Calculated properties

TaVMoO<sub>8</sub> in Cm, No. 8, under 7.5 GPa
functional: PBEsol
volume: 12.7 A^3/atom

MnGeO<sub>3</sub> ilmenite, +2% axial strain in the [0001] direction
functional: PET-OMat-S (machine-learned potential)
volume: 11.1 A^3/atom
experiment: unstrained MnGeO3 (Pbca): volume 12.07 Å³/atom (diffraction)

NaCrO<sub>2</sub> in C2/m, No. 12
functional: rev-vdW-DF2
total magnetic moment per atom: 0.00 μ_B/atom

MgCo<sub>6</sub>P<sub>4</sub> in P-6m2, No. 187, -1% axial strain in the [0001] direction
functional: r2SCAN
theoretical VBM–CBM gap: 0.00 eV

La<sub>2</sub>FeNiO<sub>6</sub> in P2<sub>1</sub>/c, No. 14
functional: r2SCAN
total magnetic moment per atom: 0.60 μ_B/atom

PbGe<sub>3</sub>S<sub>2</sub>Se<sub>2</sub> in Imm2, No. 44
functional: MACE-MPA-0 (machine-learned potential)
volume: 25.4 A^3/atom

P-AuBr, -2.25% axial strain in the [100] direction
functional: revPBE+D3(BJ)
electron effective mass m*: 0.60 m_0

ordered Hf<sub>0.5</sub>Zr<sub>0.5</sub>Zn<sub>3</sub> in I4mm, No. 107
functional: RPBE
density of states within about 0.2 eV of the Fermi energy: 0.340 states/eV per atom